First-principles data

| formula | symmetry | system | functional | volume per atom [A^3/atom] | expt. |
|---|---|---|---|---|---|
| BiIn₂SbTe₆ | No. 6 | biaxially strained by -1.5% in the (001) plane | r2SCAN+D3(BJ) | 32.2 | - |
| Ga2Al2PSb3 | R3m | - | PBEsol | 26.7 | - |
| potassium bismuth fluoride (KBiF₄) | No. 141 | - | r2SCAN | 16.2 | - |
| Heusler MnCo₂Sn | - | - | r2SCAN+rVV10 | 13.0 | volume 13.57 Å³/atom (diffraction) |
| Rb₂Ca₂AsSb | No. 99 | - | r2SCAN | 38.1 | - |
| trigonal Se | P3121 | -1% biaxial strain in the (10-10) plane | r2SCAN+D3(BJ) | 26.9 | unstrained Se (P3121): volume 27.26 Å³/atom (diffraction) |
| ScNb₄Cu intermetallic | No. 123 | - | MS0 | 17.6 | - |
| vanadium tungsten carbide (V₂WC₂) | No. 160 | - | r2SCAN | 10.5 | - |
| ordered ReAs₁.₅P₂.₅ | No. 1 | - | r2SCAN | 17.3 | - |
| NbW intermetallic | No. 65 | at p = 2.5 GPa | PBEsol | 16.3 | - |
| yttrium scandium indium telluride (YSc₂In₃Te₆) | No. 12 | - | MACE-MPA-0 (machine-learned potential) | 32.3 | - |
| CrB-type HfAl | - | - | PBEsol | 18.5 | - |
| SnB₂TiS₆ | No. 148 | - | PBEsol | 19.5 | - |
| Zn7S2Se3Te2 | R3m | - | HSE06 | 23.8 | - |
| Si₂CGe | No. 156 | - | PBEsol | 15.0 | - |
| 3R-WS2 | R3m | - | CHGNet 0.3.0+D3(BJ) (machine-learned potential) | 17.7 | volume 17.74 Å³/atom (diffraction) |